{"compound": "La3ScS6", "space_group": "P3m1", "method": "r2SCAN meta-GGA", "directionally averaged hole effective mass (harmonic mean) [m_0]": 0.623}
{"compound": "TaAgAl", "space_group": "Imma", "method": "DFT-LDA", "remark": "doubtful: it includes the strain energy of another functional's geometry", "E_f [eV per atom]": -0.03}
{"compound": "LuPdAs", "space_group": "Pnma", "method": "PET-OMat-S (machine-learned potential)", "VRH shear modulus G [GPa]": 50.05, "E_Hill [GPa]": 130.2, "highest Gamma-point phonon wavenumber of the calculated cell [1/cm]": 204.0, "polycrystalline Poisson's ratio ν (Hill average)": 0.301, "polycrystalline longitudinal elastic wave velocity v_l [km/s]": 4.076, "speed of sound (shear waves, polycrystal) [km/s]": 2.177}
{"compound": "Sc2S", "space_group": "P-3m1", "system": "uniaxially strained by +2.4% along [1-100]", "method": "WC", "volume [Å³ per atom]": 20.3}
{"compound": "Ba2MgCaSe4", "space_group": "P2/m", "method": "DFT (PBEsol)", "lowest optical-branch frequency at the BZ center (negative for an imaginary mode) [1/cm]": 53.08, "one-third of the trace of the high-frequency dielectric tensor": 6.177, "static refractive index n(0) averaged over directions": 2.485}
{"compound": "AgAlS2 (silver thioaluminate)", "space_group": "P3m1", "system": "(0001) plane strained biaxially by +3%", "method": "r2SCAN meta-GGA", "unit-cell edge length a [Å]": 3.622, "lattice parameter c [Å]": 6.742, "ρ_calc [g/cm³]": 4.312, "average nearest-neighbor distance ⟨d_NN⟩ [Å]": 2.441, "min. Ag–1NN distance [Å]": 2.429, "longest Ag bond length in the first coordination shell [Å]": 2.711, "measured": "unstrained AgAlS2 (chalcopyrite, I-42d): density 3.94 g/cm³; unstrained AgAlS2 (P3m1): a = 3.5, c = 6.84 Å (diffraction)"}
{"compound": "ZrS (zirconium monosulfide)", "space_group": "P4/nmm", "method": "optB88-vdW", "D(E) averaged from about 0.2 eV below to about 0.2 eV above E_F [states/eV per atom]": 0.709}
{"compound": "Ir2BiSbP2", "space_group": "P21", "method": "MS2", "remark": "doubtful: it includes the strain energy of another functional's geometry", "mixing enthalpy with respect to P21/c IrSbP and P21/c IrBiP [meV atom⁻¹]": 8.887}
{"compound": "zinc-blende ZnSe", "space_group": "F-43m", "system": "+1% biaxial strain in the (110) plane", "method": "r2SCAN meta-GGA", "volume [Å³ per atom]": 23.0, "measured": "unstrained ZnSe (F-43m): volume 22.55 Å³/atom (diffraction)"}
{"compound": "MnCo4Al2In", "space_group": "Pmmm", "method": "HSE06 hybrid DFT", "remark": "doubtful; without LO-TO splitting", "maximum zone-center phonon frequency (no LO-TO splitting) [1/cm]": 313}
{"compound": "ZnAl2SnN4", "space_group": "I-4", "method": "WC", "calculated min. direct gap [eV]": 1.721}
{"compound": "ordered Sn0.5Ge0.25Si0.25", "space_group": "Pmm2", "method": "r2SCAN meta-GGA", "volume [Å³ per atom]": 27.9}
{"compound": "Mg3MoP4", "space_group": "Pmn21", "system": "-0.5% uniaxial strain along [100]", "method": "r2SCAN meta-GGA", "remark": "without LO-TO splitting", "maximum zone-center phonon frequency (no LO-TO splitting) [1/cm]": 427}
{"compound": "Mg3CdO4", "space_group": "Pmmm", "system": "-0.75% uniaxial strain along [100]", "method": "vdW-DF3-opt1", "volume [Å³ per atom]": 10.4}
{"compound": "Cu2ZnSnS2Te2", "space_group": "Fmm2", "system": "under 2 GPa", "method": "r2SCAN meta-GGA", "lowest optical-branch frequency at the BZ center (negative for an imaginary mode) [1/cm]": 52.78}
{"compound": "In5GaP4As2", "space_group": "P3m1", "method": "r2SCAN meta-GGA", "lowest optical-branch frequency at the BZ center (negative for an imaginary mode) [1/cm]": 32.49, "average κ_L at 300 K [W/(m K)]": 20.91, "phonon thermal conductivity κ_ph in the plane normal to c at 300 K [W/(m K)]": 22.85, "mean κ_lat of the monoisotopic crystal at T = 300 K [W/(m K)]": 21.00}
{"compound": "Hg3SnS2Te2", "space_group": "P3m1", "system": "at 6 GPa", "method": "PET-OMat-S (machine-learned potential)", "volume [Å³ per atom]": 29.1}
{"compound": "2H-niobium(IV) sulfide", "system": "(0001) plane strained biaxially by -2.4%", "method": "HSE06+D3(BJ)", "D(E) averaged from about 0.2 eV below to about 0.2 eV above E_F [states/eV per atom]": 0.644, "strain energy per atom [meV atom⁻¹]": 18.05, "average in-plane stress (tensile positive) [GPa]": -7.358}
{"compound": "ordered Si0.75Ge0.25", "space_group": "Fm-3m", "system": "with the lattice vectors of Ga3Ge", "method": "DFT (PBEsol)", "remark": "doubtful: the k-mesh, or the interpolation on it, may be too coarse", "D(E) averaged from about 0.2 eV below to about 0.2 eV above E_F [states/eV per atom]": 0.468, "Fermi-surface average of v_F [10⁵ m/s]": 13.50}
{"compound": "MnP-type palladium monosilicide", "space_group": "Pnma", "system": "uniaxially strained by -1.2% along [001]", "method": "PBEsol+DMFT", "largest long-lived d-shell local moment in the paramagnetic state [Bohr magnetons]": 0.014, "maximum equal-time d-shell moment [Bohr magnetons]": 0.780, "m*/m_band": 1.014}
{"compound": "MgIr3", "space_group": "Imm2", "system": "under 3 GPa", "method": "SCAN", "volume [Å³ per atom]": 13.7}
{"compound": "K2LuInO4", "space_group": "P2/m", "method": "r2SCAN+D3(BJ)", "E_f [eV per atom]": -2.46}
{"compound": "Cu5SnSb", "space_group": "P4/mmm", "method": "r2SCAN meta-GGA", "E_f [eV per atom]": 0.12}
{"compound": "Cu2CdGeSe3Te", "space_group": "Cm", "system": "uniaxially strained by +0.5% along [010]", "method": "evGW@r2SCAN", "calculated bandgap [eV]": 0.26}
{"compound": "ordered ScAl0.5In0.5", "space_group": "Fm-3m", "method": "r2SCAN meta-GGA", "volume [Å³ per atom]": 20.8}
{"compound": "B4PAsSb2", "space_group": "Amm2", "system": "(010) plane strained biaxially by -0.75%", "method": "WC", "calculated bandgap [eV]": 0.55}
{"compound": "Ba3CaFe2O9", "space_group": "P-3m1", "method": "DFT-LDA", "remark": "doubtful: it includes the strain energy of another functional's geometry", "E_f [eV per atom]": -2.53}
{"compound": "ZrAgAl", "space_group": "P-6m2", "system": "uniaxially strained by +1.5% along [0001]", "method": "SOGGA", "remark": "without LO-TO splitting", "maximum zone-center phonon frequency (no LO-TO splitting) [1/cm]": 322}
{"compound": "BN (boron nitride)", "space_group": "F-43m", "system": "uniaxially strained by -2.4% along [001]", "method": "optB88-vdW", "strain energy per atom [meV atom⁻¹]": 8.028, "longitudinal stress in uniaxial tension (+) or compression (−) [GPa]": -17.38}
{"compound": "Si5C", "space_group": "I-4m2", "method": "DFT (PBEsol)", "volume [Å³ per atom]": 16.4}
{"compound": "Cd2HgSe2Te", "space_group": "Cm", "method": "r2SCAN+rVV10", "calculated bandgap [eV]": 0.00}
{"compound": "BaMoSbO6", "space_group": "P312", "method": "r2SCAN meta-GGA", "remark": "without LO-TO splitting", "maximum zone-center phonon frequency (no LO-TO splitting) [1/cm]": 695}